Simulation summary

Formula	Space group	Case	Functional	Remark	Result	lab value
RhGe (rhodium germanide)	P6_3mc, No. 186	-	GGA-PBEsol	doubtful: it includes the strain energy of another functional's geometry	total energy with respect to the Pm-3m structure 434.9 meV/atom	-
Na3As-type sodium antimonide	-	(0001) in-plane biaxial strain of +1.6%, no out-of-plane cell relaxation	GGA-PBEsol	-	calculated energy gap 0.4 eV	Na3Sb (hexagonal, P63/mmc): band gap = 1.1 eV (n-type photocathode)
BaPbHf2O6	Amm2	-	HSE06@PBE	-	calculated lowest direct bandgap 5.141 eV	-
O5VW	I4mm, No. 107	-	SevenNet-l3i5 (machine-learned potential)	-	atomic volume 18 Å³ per atom	-
TlGaSe2	I222	+2% uniaxial strain along [010]	PET-OMat-S (machine-learned potential)	-	strain energy per atom 0.956 meV/atom; uniaxial stress (+ tensile, − compressive) 0.538 GPa	-
MnFe2Ni3	C2/m	-	GGA-PBEsol	-	density of states within about 0.4 eV of the Fermi energy 1.067 states/eV per atom; spin polarization P close to the Fermi level 9.82 %; largest single-site spin moment (m_max) 2.550 μB	-
O6Pb2SbV	Pmm2, No. 25	-	GGA-PBEsol	-	E_f -1.6 eV atom⁻¹	-
1T-platinum(IV) sulfide	-	-	DFT-LDA	doubtful: it relaxed to a cell whose proportions differ from the given one's by over 8%; without LO-TO splitting	maximum zone-center phonon frequency (no LO-TO splitting) 348 cm⁻¹	PtS2 (P-3m1): highest zone-centre phonon = 343 cm⁻¹ (film, Raman)
InGaO3	Cm	+3% uniaxial strain along [001]	MACE-MPA-0 (machine-learned potential)	-	atomic volume 12 Å³ per atom	unstrained InGaO3 (P63/mmc): volume = 11.42 Å³/atom (diffraction)
Fe2PdRu	P4/mmm, No. 123	biaxial ε∥ = -0.8%, (001) plane	GGA-PBE	doubtful	ε⊥ (normal to the (001) plane) 1.158 %	-
GaInSe2	P-6m2, No. 187	biaxial ε∥ = +0.8%, (0001) plane	r²SCAN+D3(BJ)	-	calculated lowest direct bandgap 0.856 eV	-
Cl6CoCr	-	atomically thin sheet, uniaxial ε = +4% along the shortest lattice translation	GGA-PBEsol	-	largest single-site spin moment (m_max) 2.638 μB; strain energy per atom 6.248 meV/atom; σ2D (uniaxial, tensile positive) 1.458 N/m	-
Co6MoW	P4/mmm, No. 123	-	TPSS	-	calculated energy gap 0.0 eV	-
Cr4N8Nb3Zr	R3m, No. 160	P = 10 GPa	CHGNet 0.3.0 (machine-learned potential)	-	atomic volume 10 Å³ per atom	-
BaCaO6Zr2	Fm-3m, No. 225	-	r2SCAN meta-GGA	doubtful	harmonic average of the effective mass of holes over crystal directions 1.284 m_0	-
AlCu2GaO4	P-3m1, No. 164	-	GGA-PBEsol	without LO-TO splitting	maximum zone-center phonon frequency (no LO-TO splitting) 774 cm⁻¹	-